DFT results

formula & space group & case & method & remark & result & lab value \\
\hline
Zn$_3$Pt$_2$Ce & P6/mmm, #191 & (0001) plane strained biaxially by -1% & TASK & - & density of states within about 0.2 eV of the Fermi energy 1.045 states/eV per atom; spin polarisation of the electronic states near the Fermi level 60.41 %; maximum site-projected spin moment 0.716 μB & - \\
Cu$_5$Si & P-62m, #189 & - & WC & - & density of states within about 0.2 eV of the Fermi energy 0.315 states/eV per atom & - \\
Au$_4$Pd & Immm, #71 & - & HSEsol & - & density of states within about 0.2 eV of the Fermi energy 0.230 states/eV per atom & - \\
ZrTe$_2$ & P6$_3$mc, #186 & - & rev-vdW-DF2 & - & density of states within about 0.2 eV of the Fermi energy 0.344 states/eV per atom & - \\
CuLi$_7$ & Cmmm, #65 & - & r2SCAN-L & doubtful & density of states within about 0.2 eV of the Fermi energy 0.381 states/eV per atom & - \\
FeMn$_4$Hf$_5$ & P4/mmm, #123 & - & HISS & doubtful: it relaxed to a cell whose proportions differ from the given one's by over 8% & density of states within about 0.2 eV of the Fermi energy 0.351 states/eV per atom; spin polarisation of the electronic states near the Fermi level -1.16 %; maximum site-projected spin moment 4.498 μB & - \\
CuSrSi & P6$_3$/mmc, #194 & - & r2SCAN+SOC & - & density of states within about 0.2 eV of the Fermi energy 0.639 states/eV per atom & - \\
In3S4 & C2/m & - & DFT-HSE06 & - & density of states within about 0.2 eV of the Fermi energy 0.134 states/eV per atom; energy difference ΔE with respect to the Fd-3m phase 3.33 meV atom⁻¹ & - \\
CoY & Cmcm, #63 & - & DFT-r2SCAN & - & density of states within about 0.2 eV of the Fermi energy 0.964 states/eV per atom; mean carrier speed at the Fermi energy 1.820 10⁵ m/s & - \\
Rh$_2$Re$_2$Ba$_2$As$_3$P & C2, #5 & pressurized to 4.5 GPa & BEEF-vdW & - & density of states within about 0.2 eV of the Fermi energy 0.378 states/eV per atom & - \\
SnMn$_3$ & P6$_3$/mmc, #194 & - & DFT (LDA) & - & density of states within about 0.2 eV of the Fermi energy 1.513 states/eV per atom; spin polarisation of the electronic states near the Fermi level 57.97 %; maximum site-projected spin moment 1.401 μB & ordered moment = 3 μB (for Mn, by neutron diffraction) \\
ScCaSb$_2$ & I4/mmm, #139 & (001) plane strained biaxially by +2.4% & r2SCAN+rVV10 & - & density of states within about 0.2 eV of the Fermi energy 0.668 states/eV per atom; average in-plane stress (tensile positive) 2.057 GPa & - \\
Al$_5$AuMoTa & Pmm2, #25 & +1% (100) biaxial strain, out-of-plane dimension fixed & DFT-r2SCAN & - & density of states within about 0.2 eV of the Fermi energy 0.280 states/eV per atom; elastic strain energy 3.215 meV atom⁻¹; average in-plane stress (tensile positive) 3.256 GPa & - \\
Mn$_3$Si & Pm-3m, #221 & constrained to the Mn$_3$Ge lattice & TM & - & density of states within about 0.2 eV of the Fermi energy 1.082 states/eV per atom; mean carrier speed at the Fermi energy 1.968 10⁵ m/s; spin polarisation of the electronic states near the Fermi level 41.10 %; maximum site-projected spin moment 1.801 μB & unstrained Mn3Si (D0_3, Fm-3m): ordered moment = 1.72 μB (for Mn, 4.2 K, C site) \\
Cu$_4$PtRh$_3$ & P2/m, #10 & pressurized to 12 GPa & OFR2 & - & density of states within about 0.2 eV of the Fermi energy 0.849 states/eV per atom & - \\
Ta5Mn & Cmmm & -4.5% biaxial strain in the (001) plane & DFT-PBEsol & - & density of states within about 0.2 eV of the Fermi energy 0.988 states/eV per atom; elastic strain energy 70.65 meV atom⁻¹; average in-plane stress (tensile positive) -15.92 GPa & - \\